DFT results

With GGA-PBEsol, we obtain for MoNb$_{7}$N$_{8}$ (space group Pmmm) a volumetric mass density of 8.554 g/cm3, an avg. NN distance r$_{NN}$ of 2.176 Å, a length of lattice vector a of 3.093 Å, a b of 6.162 Å, a length of lattice vector c of 8.741 Å and a ⟨d$_{NN}$⟩ (Mo site, 6-fold coordination) of 2.176 Å.
Calculations on ordered Cs$_{0.5}$K$_{0.5}$Br (space group R$\bar{3}$m) (under an applied pressure of 2 GPa) with GGA-PBEsol yield a length of lattice vector a of 4.645 Å, a length of lattice vector c of 23.37 Å, a volumetric mass density of 3.785 g/cm3, an avg. NN distance r$_{NN}$ of 3.255 Å and a ⟨d$_{NN}$⟩ (Br site, 6-fold coordination) of 3.319 Å.
With GGA-PBEsol, we obtain for GaAl2N3 (space group P3m1) (+1.5% biaxial strain in the (10-10) plane) an E$_{strain}$ of 5.880 meV atom⁻¹ and a half-trace of the in-plane stress tensor (compression negative) of 5.847 GPa.
Calculations on Zr$_{2}$WTiSi$_{4}$ (space group Pm) (uniaxially strained by -1.6% along [100]) with SevenNet-l3i5 (machine-learned potential) yield an E$_{strain}$ of 2.922 meV atom⁻¹ and a tension-positive uniaxial stress of -3.684 GPa.
Experimentally, ZnSnAs2 (I-42d) has a formation enthalpy of -58.6 kJ/mol. Calculations on ZnSnAs2 (space group P-4m2) with GGA-PBEsol yield an enthalpy of formation of -0.14 eV per atom.
With GGA-PBEsol, we obtain for LaCuPS (space group P4/nmm) a volumetric mass density of 6.001 g/cm3, an avg. NN distance r$_{NN}$ of 2.625 Å, a length of lattice vector a of 3.933 Å, a length of lattice vector c of 9.496 Å and a ⟨d$_{NN}$⟩ (Cu site, 4-fold coordination) of 2.393 Å.
With GGA-PBE, we obtain for antiperovskite Cr$_{3}$GaN ((001) in-plane biaxial strain of -3.6%) a volumetric mass density of 7.526 g/cm3, an avg. NN distance r$_{NN}$ of 2.016 Å, a shortest Ga–X distance (X in the first shell) of 2.605 Å, a maximum first-shell bond length around gallium of 2.681 Å and a perpendicular strain ε$_{⊥}$ along the (001) normal of 1.961 %.
With GGA-PBE, we obtain for ordered InP$_{0.5}$As$_{0.5}$ (space group P$\bar{4}$m2) ((001) in-plane biaxial strain of -1.5%) (remark: without LO-TO splitting) a maximum zone-center phonon frequency (no LO-TO splitting) of 286 cm⁻¹.
With GGA-PBE, we obtain for brookite titania (space group Pbca) (biaxially strained by -4.5% in the (001) plane, cell otherwise fixed) an E$_{strain}$ of 67.58 meV atom⁻¹ and a half-trace of the in-plane stress tensor (compression negative) of -22.95 GPa.
Experiment gives unstrained MnO2 (β) a band gap of 0.26 eV (thermal gap from intrinsic conduction, intrinsic conductivity vs temperature). Calculations on MnO$_{2}$ (manganese dioxide) (space group P4$_{2}$nm) (uniaxially strained by +1% along [110]) with r²SCAN yield a theoretical E$_{gap}$ of 1.10 eV.
Calculations on Al$_{4}$B$_{4}$N$_{4}$As$_{3}$P (space group P$\bar{6}$m2) ((0001) in-plane biaxial strain of +3%) with PBE+D3(BJ) yield a lowest zone-center optical phonon frequency (negative if imaginary) of 45.31 cm⁻¹.
Calculations on ordered MgGe$_{0.5}$Si$_{0.5}$O$_{3}$ (space group R3) with rigid-ion Morse (force field) (remark: without LO-TO splitting) yield a maximum zone-center phonon frequency (no LO-TO splitting) of 892 cm⁻¹.
In the lab, unstrained Bi2O3 (P21/c) shows a volume of 16.47 Å³/atom (diffraction). With GGA-PBEsol, we obtain for alpha-bismuth trioxide ((010) in-plane biaxial strain of -1.5%) a volume per atom of 16.0 Å^3/atom.
In the lab, GaP (cubic, F-43m) shows a bulk modulus of 89 GPa. Calculations on wurtzite GaP (space group P63mc) with GGA-PBEsol yield a bulk modulus of 85 GPa.
With r²SCAN, we obtain for NiZnSn2 (space group P-3m1) (at 5 GPa) a volume per atom of 18.1 Å^3/atom.
With GGA-PBE, we obtain for SiGeN$_{2}$O (space group Cc) (uniaxially strained by +2% along [100]) (remark: doubtful) a reciprocal of the direction-averaged inverse hole effective mass of 3.663 m₀.